DFT results

| Formula | Space group | Case | expt. | Functional | Remark | Result |
|---|---|---|---|---|---|---|
| B1 CdS (110) surface | - | t$_{film}$ = 5.7 Å | CdS (P63mc): work function 4.7 eV | PBEsol | - | vacuum work function 4.91 eV |
| VTaC$_2$ (11$\bar{2}$0) surface | R$\bar{3}$m | t$_{film}$ = 6.2 Å | - | PBE | - | surface formation energy 3.16 J m⁻² |
| B2 AuZn | Pm-3m | neutral Zn vacancy, 32-atom cell | - | r2SCAN | - | density of states N(E) averaged over approximately E$_F$ ± 0.4 eV 0.236 states/eV per atom |
| InScAl$_4$N$_6$ | P3m1 | neutral antisite Sc on the Al sublattice (site 3 of 4), 36-atom simulation cell | - | HSE06 | - | calculated largest spacing between adjacent energy levels near the Fermi level 2.938 eV; calculated energy gap between occupied and unoccupied states 2.938 eV |
| HfTiSi2 | - | (100) film, about 7 Å thick (on the ordered crystal's own axes), with Zr for the outermost Ti | - | PBEsol | - | vacuum work function 3.61 eV |
| GeSiO4 | P21 | (001) surface, 14.1 Å film | - | vdW-DF-C09 | doubtful: it includes the strain energy of another functional's geometry | surface formation energy 1.64 J m⁻² |
| Ga$_3$AlP$_2$As$_2$ | R3m | neutral P vacancy (site 2 of 2), 32-atom cell, μ$_i$ = μ$_i$(pure element) | - | PBE | - | formation energy 3.01 eV |
| MoSi2-type Hf$_2$Cu | I4/mmm | Ni substitutional on Cu, -0.8% biaxial strain in the (001) plane, 1/9 doping | - | SevenNet-0 (machine-learned potential) | - | substitution energy E$_{sub}$ -0.49 eV |
| BaAl$_2$Si$_2$ (010) surface | Pnma | t$_{film}$ = 4.3 Å | - | PBE | - | electron affinity 3.20 eV |
| akimotoite (MgSiO$_3$) | - | - | volume 8.75 Å³/atom (diffraction) | PBE | - | mean atomic volume 9.0 Å³/atom |
| Ge7Sn2Si | Imm2 | - | - | r²SCAN+rVV10 | doubtful: it includes the strain energy of another functional's geometry | mixing energy relative to Ge$_7$Si$_3$ and Ge$_7$Sn$_3$ in the Cm structure 17.77 meV per atom |
| Ag5Pb2O6 | P-31m | neutral N interstitial, 26-atom cell | - | r²SCAN+SOC | - | density of states N(E) averaged over approximately E$_F$ ± 0.4 eV 0.141 states/eV per atom |
| alpha-Ti | P63/mmc | (10-10) surface, 15.1 Å film | Ti (P63/mmc): mean surface energy 1.7 J/m² | PBEsol | - | surface formation energy 2.23 J m⁻² |
| GeSc$_2$SeTe$_3$ (100) surface | Imm2 | t$_{film}$ = 5.7 Å | - | PBEsol | - | electron affinity 4.23 eV |
| ordered In$_{0.5}$Al$_{1.5}$O$_3$ | Cm | N substitutional on O (site 4 of 6), N doping level: 5.56% | - | WC | - | total spin magnetic moment of the cell 1 Bohr magnetons; largest local magnetic moment (spin contribution) 0.510 Bohr magnetons |
| ordered In$_{0.5}$Al$_{0.5}$P | P3m1 | - | - | PBEsol | - | mean atomic volume 22.8 Å³/atom |